DFT results

* MoO3-II [P21/m], +1.5% shear strain between [100] and [010]: B1WC calculated band gap 3.17 eV [expt.: unstrained MoO3 (orthorhombic alpha-MoO3, Pnma): band gap 3.2 eV]
* CrPt$_{5}$ intermetallic [Cmmm]: r2SCAN+rVV10 calculated band gap 0.00 eV
* C12H8AgN5O3 [C2], 3 GPa: vdW-DF calculated band gap 1.56 eV
* magnesium chromium oxide Mg$_{3}$CrO$_{6}$ [R3]: LDA+U calculated band gap 1.07 eV
* lanthanum platinum boride LaPt$_{12}$B$_{6}$ [R$\bar{3}$m], with the lattice vectors of LaCo$_{12}$B$_{6}$: HSE calculated band gap 0.00 eV
* barium manganese sulfide Ba$_{2}$MnS$_{4}$ [Fmmm]: HSE (remark: not the ground state) calculated band gap 0.00 eV
* V7Zn [I4/mmm]: GGA-PBEsol calculated band gap 0.00 eV
* scandium nickel germanide Sc$_{2}$Ni$_{2}$Ge$_{3}$ [Cmcm]: HSE calculated band gap 0.00 eV
* Y$_{4}$HfAu$_{5}$ intermetallic [P4/mmm]: GGA-PBEsol calculated band gap 0.00 eV
* NaSnBr3 [P1]: B1WC calculated band gap 2.92 eV
* ruthenium tetroxide (RuO$_{4}$) [C2/c], -0.75% uniaxial strain parallel to [100]: rev-vdW-DF2 calculated band gap 2.32 eV
* BaCeCo2O6 [P4/mmm]: GGA-PBEsol calculated band gap 0.00 eV